{"formula": "YVSe4", "sg": "P-6m2", "xc": "LDA", "magnetic moment per atom [μB per atom]": 0.15}
{"formula": "Pb2TeS", "sg": "R-3m", "xc": "LDA", "V/N [Å^3/atom]": 29.0}
{"formula": "Pt2Pd3RuSi3", "sg": "Pm", "case": "-1.5% uniaxial strain along [100]", "xc": "r2SCAN", "lattice parameter a [Å]": 6.054, "cell parameter along the b axis [Å]": 3.707, "lattice parameter c [Å]": 6.219, "density [g cm⁻³]": 11.43, "mean nearest-neighbor separation [Å]": 2.408, "distance from silicon to the closest atom in its first coordination shell [Å]": 2.343}
{"formula": "SnSiC2", "sg": "P6_3mc", "case": "on the lattice of PbSiC2", "xc": "PBEsol", "minimum optical phonon frequency ω_min at the Γ point (imaginary modes negative) [cm⁻¹]": 82.15}
{"formula": "AlOCl", "sg": "Pmmn", "case": "+1% uniaxial strain along [100]", "xc": "MACE-MPA-0+D3(BJ) (machine-learned potential)", "remark": "without LO-TO splitting", "top zone-centre optical mode [cm⁻¹]": 778}
{"formula": "YGaO3", "sg": "R32", "xc": "r2SCAN", "VRH shear modulus G [GPa]": 68.10, "modulus of elasticity (Hill average) [GPa]": 181.4, "elastic stiffness constant C11 [GPa]": 303.8, "elastic stiffness constant C12 [GPa]": 154.0, "elastic stiffness constant C13 [GPa]": 125.1}
{"formula": "In2GaAlN4", "sg": "I-4", "xc": "LAK", "computed E_g (direct) [eV]": 1.697}
{"formula": "BAlAsSb", "sg": "Pmm2", "xc": "PBEsol", "V/N [Å^3/atom]": 21.0}
{"formula": "SrV2P2O10", "sg": "Fdd2", "xc": "PBE+U", "lattice parameter a [Å]": 11.97, "cell parameter along the b axis [Å]": 16.23, "lattice parameter c [Å]": 7.365, "experiment": "a = 12.008, b = 15.924, c = 7.207 Å (face-centered orthorhombic, powder X-ray diffraction, on the paper's own axes)"}
{"formula": "Sn2S3Se", "sg": "P3m1", "case": "at 0.5 GPa", "xc": "PBE+D3(BJ)", "lattice parameter a [Å]": 3.704, "lattice parameter c [Å]": 11.58, "density [g cm⁻³]": 4.981, "mean nearest-neighbor separation [Å]": 2.609, "distance from selenium to the closest atom in its first coordination shell [Å]": 2.688, "longest Se–X distance (X = first-shell neighbor) [Å]": 2.688}
{"formula": "ZrNbCN", "sg": "R3m", "case": "-1% biaxial strain in the (0001) plane", "xc": "PBEsol", "V/N [Å^3/atom]": 11.3}
{"formula": "Na2HfMoO6", "sg": "R3", "case": "+1.5% uniaxial strain along [1-100]", "xc": "PBEsol", "remark": "doubtful", "hole effective mass m_h* harmonically averaged over directions [m_0]": 1.969}
{"formula": "trigonal Se", "case": "-3.6% biaxial strain in the (0001) plane", "xc": "r²SCAN+rVV10", "remark": "doubtful: it relaxed to a cell whose proportions differ from the given one's by over 8%", "V/N [Å^3/atom]": 25.4, "experiment": "unstrained Se (P3221): volume 27.10 Å³/atom (diffraction)"}
{"formula": "rock-salt MgS", "sg": "Fm-3m", "xc": "PBE", "lattice parameter a [Å]": 5.224, "density [g cm⁻³]": 2.627, "mean nearest-neighbor separation [Å]": 2.612, "distance from sulfur to the closest atom in its first coordination shell [Å]": 2.612, "longest S–X distance (X = first-shell neighbor) [Å]": 2.612, "experiment": "a = 5.191 Å (face-centred cubic), density 2.68 g/cm³ (cubic, 298 K)"}
{"formula": "Ba2ZnN2", "sg": "I4/mmm", "case": "-3% biaxial strain in the (100) plane", "xc": "MACE-MPA-0 (machine-learned potential)", "energy difference ΔE with respect to the unstrained lattice [meV atom⁻¹]": 14.78, "mean in-plane normal stress in the tension-positive convention [GPa]": -3.514}
{"formula": "Co2B", "sg": "I4/mcm", "case": "-1.5% biaxial strain in the (001) plane", "xc": "PBE", "magnetic moment per atom [μB per atom]": 0.67, "experiment": "unstrained Co2B (I4/mcm): saturation moment per atom 0.507 μB (printed per 3d atom)"}